CsTlBeBr₄ (space group P2₁/m) was studied in r²SCAN, where its bandgap (r2SCAN, SOC not included) equals 4.04 eV. FrAlH₄ (space group I4₁/amd) was studied in r²SCAN, where its bandgap (r2SCAN, SOC not included) equals 4.81 eV. C₄H₁₂AgNSe₅ (space group Cc) was studied in r²SCAN, where its bandgap (r2SCAN, SOC not included) equals 1.29 eV. Within r²SCAN, Yb4Mg3H14 (space group P-62m) is found to have a bandgap (r2SCAN, SOC not included) of 0.74 eV. C₁₅H₁₇NO (space group P2₁) was studied in r²SCAN, where its bandgap (r2SCAN, SOC not included) equals 3.88 eV. ZnCl₂·3H₂O (space group P1̄) was studied in r²SCAN, where its bandgap (r2SCAN, SOC not included) equals 5.04 eV. Within r²SCAN, Bi4MgS7 (space group Cm) is found to have a bandgap (r2SCAN, SOC not included) of 1.51 eV. Ca₃Al₂Sb₄ (space group C2/c) was studied in r²SCAN, where its bandgap (r2SCAN, SOC not included) equals 0.74 eV. Within r²SCAN, SrYCoO₄ (space group I4mm) is found to have a bandgap (r2SCAN, SOC not included) of 0.63 eV. Within r²SCAN, C10H22O2Sn (space group P-1) is found to have a bandgap (r2SCAN, SOC not included) of 3.77 eV. Within r²SCAN, Sr₃MgGe₂O₈ (space group P3̄m1) is found to have a bandgap (r2SCAN, SOC not included) of 4.65 eV. SrNb₂S₄ (space group Pbcm) was studied in r²SCAN, where its bandgap (r2SCAN, SOC not included) equals 0.79 eV. Within r²SCAN, Ag6SeSF2 (space group P1) is found to have a bandgap (r2SCAN, SOC not included) of 0.73 eV. Within r²SCAN, Cd₄TeSe₃ (space group R3m) is found to have a bandgap (r2SCAN, SOC not included) of 0.53 eV. LuMg₂MnH₈ (space group P3̄m1) was studied in r²SCAN, where its bandgap (r2SCAN, SOC not included) equals 1.49 eV. AlH3 (space group Fd-3m) was studied in r²SCAN, where its bandgap (r2SCAN, SOC not included) equals 3.83 eV. In the lab, AlH3 (R-3c) shows an optical gap of 3.72 eV (powder, UV-vis diffuse reflectance absorption edge). Within r²SCAN, Ca₂P₂S₆ (space group C2/m) is found to have a bandgap (r2SCAN, SOC not included) of 2.93 eV. Zn₃Al₂SeS₅ (space group R3) was studied in r²SCAN, where its bandgap (r2SCAN, SOC not included) equals 2.90 eV. Within r²SCAN, CsAs₄O₆Br (space group P6/mmm) is found to have a bandgap (r2SCAN, SOC not included) of 3.61 eV. K₂AgAcF₈ (space group P1̄) was studied in r²SCAN, where its bandgap (r2SCAN, SOC not included) equals 1.55 eV. Ca₂AlNbO₆ (space group I4/m) was studied in r²SCAN, where its bandgap (r2SCAN, SOC not included) equals 3.84 eV. SrY₂Te₄ (space group Pnma) was studied in r²SCAN, where its bandgap (r2SCAN, SOC not included) equals 1.16 eV. Within r²SCAN, YScO2S (space group P4mm) is found to have a bandgap (r2SCAN, SOC not included) of 3.61 eV. Rb2AgAlH6 (space group I4/mmm) was studied in r²SCAN, where its bandgap (r2SCAN, SOC not included) equals 1.60 eV. Within r²SCAN, BaVOF₅ (space group Pbcm) is found to have a bandgap (r2SCAN, SOC not included) of 3.32 eV. Ca₃HfSi₂O₉ (space group P2₁/c) was studied in r²SCAN, where its bandgap (r2SCAN, SOC not included) equals 5.38 eV. C₁₅H₈F₅NO₃ (space group P2₁) was studied in r²SCAN, where its bandgap (r2SCAN, SOC not included) equals 3.60 eV. Within r²SCAN, Bi2Mo2O7(TeO3)2 (space group P-1) is found to have a bandgap (r2SCAN, SOC not included) of 2.99 eV. Cs₂Ba₂TeO₆ (space group C2/m) was studied in r²SCAN, where its bandgap (r2SCAN, SOC not included) equals 2.70 eV. Within r²SCAN, C₁₆H₁₄OS (space group Pc) is found to have a bandgap (r2SCAN, SOC not included) of 3.55 eV. Within r²SCAN, Cs₂K₂Au₂O (space group C2/m) is found to have a bandgap (r2SCAN, SOC not included) of 1.05 eV. Within r²SCAN, KBe₂GaF₈ (space group C2/m) is found to have a bandgap (r2SCAN, SOC not included) of 7.16 eV.